At the PBE0@PBE level, HfSSe (Pm) (-1% biaxial strain in the (001) plane) (remark: doubtful: the smearing may have much effect on the result) shows a theoretical VBM–CBM gap of 1.5 eV.
At the HSE06@PBE level, a freestanding sheet of SnCdSe₂ (remark: doubtful) shows an ionization energy of 5.9 eV.
At the GGA-PBE level, BiMn₂VO₇ (Cm) (+2% biaxial strain in the (001) plane) shows a net magnetic moment μ of 0.7 μB/atom.
According to GGA-PBE, rhombohedral silver bismuth diselenide (+1.6% biaxial strain in the (10-10) plane) has a strain along the (101̄0) plane normal of -1.536 %.
According to r²SCAN, MnCr₂O₄ (manganese(II) chromite) (F4̄3m) has a net magnetic moment μ of 0.9 μB/atom. In experiments on MnCr2O4 (spinel, Fd-3m), the saturation moment per atom is 0.171 μB (net moment below Curie temperature, conical spiral structure).
At the GGA-PBEsol level, Sr₃Hf₂TiO₉ (P3̄m1) shows an average volume per atom of 13 Å3/atom.
According to PET-OMat-S (machine-learned potential), RhCo7 (C2/m) (-2% uniaxial strain along [001]) has an average volume per atom of 11 Å3/atom.
According to EAM (force field), PtAu (P4/mmm) (-1% biaxial strain in the (110) plane) (remark: without LO-TO splitting) has a highest Γ-point phonon frequency of 147 1/cm.
According to AM05, Ti2TaNi6Pt3 (Pmm2) has a mean density of states in a window of roughly ±0.4 eV centred on E_F of 0.571 states/eV per atom.
According to HSE06@PBE, Mg₃Pb₃S₅Se (P3m1) has a theoretical smallest valence-to-conduction band gap at the same k-point of 1.562 eV.
According to GGA-PBEsol, CoCu₃Al₈ (C2) has a mean density of states in a window of roughly ±0.4 eV centred on E_F of 0.391 states/eV per atom.
At the r²SCAN level, Ti₂CGe MAX phase (P6₃/mmc) shows a mean density of states in a window of roughly ±0.2 eV centred on E_F of 0.396 states/eV per atom.
According to PET-OMat-S (machine-learned potential), CoAu₃AgCd₃ (P4mm) (-2.4% uniaxial strain along [001]) has an average volume per atom of 18 Å3/atom.
According to PET-OMat-S (machine-learned potential), AgPd (P3m1) (-2.4% biaxial strain in the (11-20) plane) has a strain energy of 9.950 meV atom⁻¹ and a mean in-plane normal stress in the tension-positive convention of -3.749 GPa.
According to MACE-MPA-0 (machine-learned potential), BeSeO4 (I-4) (on the lattice of BeSO4) has an elastic stiffness constant C44 of 44.12 GPa, a ν (Hill average) of 0.243, a longitudinal sound speed in the polycrystalline material of 5.387 km s⁻¹, a polycrystalline shear wave velocity of 3.139 km s⁻¹ and a Debye temperature Θ_D from the average sound velocity of 448.3 K.
According to GGA-PBEsol, In2Ga3P2As3 (Cm) (+1.5% biaxial strain in the (010) plane) has a longest In–neighbour distance in the first coordination sphere of 2.651 Å and a strain along the (010) plane normal of -0.865 %.
According to SevenNet-l3i5 (machine-learned potential), CdSnSi₂O₆ (C2/c) (+1.2% biaxial strain in the (001) plane) has an average volume per atom of 14 Å3/atom.
At the non-SCC DFTB (tight binding) level, SiO₂ (silicon dioxide) (P6₄22) (-0.8% biaxial strain in the (0001) plane) shows an average volume per atom of 13 Å3/atom. In experiments on unstrained SiO2 (P6222), the volume is 13.23 Å³/atom (diffraction).
According to GFN1-xTB (tight binding), Bi5SbSe2Te7 (P3m1) (+1% biaxial strain in the (0001) plane) has a strain energy of 1.025 meV atom⁻¹ and a mean in-plane normal stress in the tension-positive convention of 0.566 GPa.
According to HSE06@PBE, alpha-gallium(III) nitride (+2.4% biaxial strain in the (11-20) plane) has a theoretical VBM–CBM gap of 2.7 eV. When unstrained GaN (wurtzite, P63mc) is measured, the band gap is 3.5 eV (300 K).
At the GGA-PBEsol level, LaYCr₂O₆ (R3) (+2% uniaxial strain along [0001]) shows a net magnetic moment μ of 0.0 μB/atom.
At the MACE-MPA-0 (machine-learned potential) level, Ni₃In₃Sb₂ (Pmm2) (remark: without LO-TO splitting) shows a highest Γ-point phonon frequency of 215 1/cm.
At the HSE06 level, Ge₄SSe₃ (Pm) shows a theoretical smallest valence-to-conduction band gap at the same k-point of 1.608 eV.
According to rigid-ion Morse (force field), rock-salt zinc(II) oxide (+4.5% biaxial strain in the (001) plane) has a strain energy of 32.29 meV atom⁻¹ and a mean in-plane normal stress in the tension-positive convention of 11.11 GPa.